Computed values

monoclinic VPd$_8$Pt$_2$ in C2/m, No. 12 by r²SCAN => formation energy -0.15 eV/atom
orthorhombic K$_2$AgVSe$_4$ in Fddd, No. 70 by r2SCAN+rVV10 => formation energy -0.99 eV/atom
hexagonal Ni$_2$TiGa in P6$_3$/mmc, No. 194 by r²SCAN => formation energy -0.52 eV/atom; vs measured: Ni2TiGa (Fm-3m): formation enthalpy = -170 kJ/mol, or -0.4405 eV/atom (298 K, direct reaction calorimetry)
trigonal Ca$_2$LaSe$_3$ in P$\bar{3}$m1, No. 164 by r2SCAN+rVV10 => formation energy -2.28 eV/atom
tetragonal Fe$_2$PdPt$_9$ in P4/mmm, No. 123 by r²SCAN => formation energy -0.23 eV/atom
Ba3Al2Ge2 in Immm by r²SCAN => formation energy -0.59 eV/atom
Ti5Ga2Sn in I4/mcm by r²SCAN => formation energy -0.44 eV/atom
orthorhombic ZrSnSe$_4$ in Imm2, No. 44 by r2SCAN+rVV10 => formation energy -0.95 eV/atom
K3BiS3 in P213 by r2SCAN+rVV10 => formation energy -1.15 eV/atom
C9H7NOS2 in P21/c by r2SCAN+rVV10 => formation energy -0.08 eV/atom
Y2RuB10 in Pbam by r²SCAN => formation energy -0.55 eV/atom
SiH2SeS in P1 by r2SCAN+rVV10 => formation energy -0.32 eV/atom